{"formula": "Hf6ZrN7", "sg": "C2/m", "case": "O substituting for N (site 3 of 4), 1 in 21", "xc": "PBEsol", "electronic density of states near the Fermi level (within about 0.4 eV) [states/eV per atom]": 0.308}
{"formula": "PtNiCu3 intermetallic", "sg": "No. 44", "case": "(010) facet, film 3.5 angstroms in thickness", "xc": "HSE06", "electronic density of states near the Fermi level (within about 0.2 eV) [states/eV per atom]": 0.264, "spin polarisation in the vicinity of the Fermi level [%]": -3.99, "largest atomic spin magnetic moment [μB]": 1.030}
{"formula": "TiNb3C3", "sg": "R3m", "case": "neutral C vacancy (site 2 of 3), 28-atom cell", "xc": "r2SCAN+SOC", "electronic density of states near the Fermi level (within about 0.4 eV) [states/eV per atom]": 0.451}
{"formula": "La2MnZnN (lanthanum manganese zinc nitride)", "sg": "No. 123", "case": "neutral vacant N site (Va_N), calculated in a cell of 30 atoms", "xc": "r2SCAN", "mean outward displacement of first-shell atoms from the defect site [Å]": 0.028, "maximum atomic displacement in the host lattice [Å]": 0.085}
{"formula": "KGdPdO3 (potassium gadolinium palladium oxide)", "sg": "No. 12", "case": "(100) facet, film 18.8 angstroms in thickness", "xc": "r2SCAN", "net spin moment [μB per atom]": 1.17}
{"formula": "Zr5Ga2Sb (zirconium gallium antimonide)", "sg": "No. 69", "case": "neutral antisite Ga on the Zr sublattice (Ga_Zr) (11-fold site), calculated in a cell of 32 atoms", "xc": "r2SCAN", "mean outward displacement of first-shell atoms from the defect site [Å]": -0.015, "maximum atomic displacement in the host lattice [Å]": 0.226}
{"formula": "Ti2NiPtGe2", "sg": "P-4m2", "xc": "HISS", "shear modulus (VRH average) [GPa]": 86.22, "E_Hill [GPa]": 222.7, "formation energy referenced to the F-43m phases of TiPtGe and TiNiGe [meV atom⁻¹]": 25.43, "Voigt-Reuss-Hill Poisson ratio ν_VRH": 0.291, "vL (polycrystal) [km/s]": 5.825, "shear sound speed (polycrystalline) [km/s]": 3.160}
{"formula": "Ag2Al2Se3Te", "sg": "No. 5", "case": "Sb on the Te site (Sb_Te), 1 out of 4", "xc": "optB88-vdW", "total spin moment per cell [μB]": 1, "largest atomic spin magnetic moment [μB]": 0.452}
{"formula": "ordered Zr0.5Ti0.5Se2", "sg": "No. 10", "case": "Li on the Ti site (Li_Ti), 1 out of 4", "xc": "rVV10", "substitution energy E_sub [eV]": 2.64}
{"formula": "Sc2IrPt intermetallic", "sg": "No. 123", "case": "(110) facet, film 6.8 angstroms in thickness", "xc": "PBEsol", "work function φ [eV]": 4.03}
{"formula": "MnFe4Al3 intermetallic", "sg": "No. 123", "case": "(110) facet, film 4.0 angstroms in thickness", "xc": "HSE06", "remark": "doubtful", "work function φ [eV]": 4.31}
{"formula": "ZnNbF6 (zinc niobium fluoride)", "sg": "No. 149", "xc": "PBEsol", "V/N [Å^3/atom]": 12.9}
{"formula": "Y2MnCuC", "sg": "P4/mmm", "case": "neutral Cu vacancy, 30-atom cell", "xc": "r2SCAN", "remark": "not the ground state", "mean outward displacement of first-shell atoms from the defect site [Å]": 0.002, "maximum atomic displacement in the host lattice [Å]": 0.018}
{"formula": "Ga2STe2", "sg": "No. 44", "case": "neutral antisite Ga on the Te sublattice (Ga_Te), 35-atom supercell, referenced to the pure elements", "xc": "PET-OMat-S (machine-learned potential)", "formation enthalpy [eV]": 1.50}
{"formula": "Sc4Ir2In intermetallic", "sg": "No. 12", "xc": "LDA", "electronic density of states near the Fermi level (within about 0.4 eV) [states/eV per atom]": 0.627}
{"formula": "PdSn2", "sg": "Fm-3m", "xc": "PBEsol", "V/N [Å^3/atom]": 22.4, "experimental value": "PdSn2 (I41/acd): volume 21.37 Å³/atom (diffraction)"}
{"formula": "Pt3Zn2 intermetallic", "sg": "No. 166", "case": "(10-11) facet, film 9.7 angstroms in thickness", "xc": "LDA", "electronic density of states near the Fermi level (within about 0.2 eV) [states/eV per atom]": 0.588}
{"formula": "Ti4ZnN3 (titanium zinc nitride)", "sg": "No. 194", "case": "C on the N site (C_N) (site 2 of 2), x_C = 16.7%", "xc": "PBEsol", "electronic density of states near the Fermi level (within about 0.4 eV) [states/eV per atom]": 0.504}
{"formula": "Hf5ZrFe8In2 intermetallic", "sg": "No. 12", "xc": "r2SCAN", "V/N [Å^3/atom]": 15.0}
{"formula": "NiSi (nickel monosilicide)", "sg": "No. 59", "case": "Co on the Si site (Co_Si), x_Co = 6.25%", "xc": "PBEsol", "lattice parameter along the a axis [Å]": 2.903, "length of lattice vector b [Å]": 3.271, "length of lattice vector c [Å]": 4.713, "doped-site bond distance d_avg, averaged over the 6 nearest neighbours [Å]": 2.439, "relative change in volume per atom [%]": -1.124}
{"formula": "Lu4HfN4 (lutetium hafnium nitride)", "sg": "No. 87", "xc": "PBEsol", "V/N [Å^3/atom]": 14.1}
{"formula": "MgCd2ZnSe4", "sg": "P-42m", "case": "neutral Se vacancy, 32-atom cell", "xc": "r2SCAN", "mean outward displacement of first-shell atoms from the defect site [Å]": -0.213, "maximum atomic displacement in the host lattice [Å]": 0.724}
{"formula": "SbPS4 (antimony thiophosphate)", "sg": "No. 20", "case": "(110) facet, film 10.9 angstroms in thickness", "xc": "r2SCAN", "remark": "doubtful: the cells may differ in a second way, such as a distortion that only some of them made, so their differences needn't come from the stated change", "surface energy per unit area [J m-2]": -0.14}
{"formula": "monoclinic Pt3Si", "case": "Au on the Pt site (Au_Pt) (site 1 of 3), 1 out of 24", "xc": "GAM", "electronic density of states near the Fermi level (within about 0.4 eV) [states/eV per atom]": 0.320}
{"formula": "Ti4InSiC2", "sg": "No. 187", "xc": "r2SCAN", "lattice parameter along the a axis [Å]": 3.093, "length of lattice vector c [Å]": 13.45, "ρ_calc [g/cm3]": 5.340, "average nearest-neighbor distance [Å]": 2.298, "minimum distance between any two atoms [Å]": 2.100}
{"formula": "NaO (disodium peroxide)", "sg": "No. 64", "case": "(110) facet, film 6.4 angstroms in thickness", "xc": "PBEsol+D3", "ionization energy [eV]": 2.78}
{"formula": "LuZnSn2", "sg": "P4/nmm", "case": "(100) surface, 8.5 Å film", "xc": "r2SCAN", "electronic density of states near the Fermi level (within about 0.2 eV) [states/eV per atom]": 0.463}
{"formula": "CoTi2Si2 (cobalt titanium silicide)", "sg": "No. 127", "case": "neutral antisite Co on the Si sublattice (Co_Si), 30-atom supercell, referenced to the pure elements", "xc": "PBEsol", "formation enthalpy [eV]": 1.94}
{"formula": "Ru2BiO6", "sg": "P-31m", "case": "neutral O vacancy, 27-atom cell", "xc": "r2SCAN", "electronic density of states near the Fermi level (within about 0.4 eV) [states/eV per atom]": 0.669}
{"formula": "Y2NiPdAs2 (yttrium nickel palladium arsenide)", "sg": "No. 26", "xc": "r2SCAN", "remark": "doubtful", "V/N [Å^3/atom]": 19.1}
{"formula": "Y2PdGa intermetallic", "sg": "No. 225", "case": "La on the Y site (La_Y), 1 out of 16", "xc": "r2SCAN", "lattice parameter along the a axis [Å]": 7.114, "doped-site bond distance d_avg, averaged over the 8 nearest neighbours [Å]": 3.197, "relative change in volume per atom [%]": 1.125}
{"formula": "Sc2Co7NiAl2", "sg": "P21", "case": "middle pair", "xc": "PBEsol", "electronic density of states near the Fermi level (within about 0.4 eV) [states/eV per atom]": 1.181, "spin polarisation in the vicinity of the Fermi level [%]": -37.10, "total spin moment per cell [μB]": 10.33, "largest atomic spin magnetic moment [μB]": 0.945, "defect–defect interaction energy (negative if attractive) [eV]": -0.003}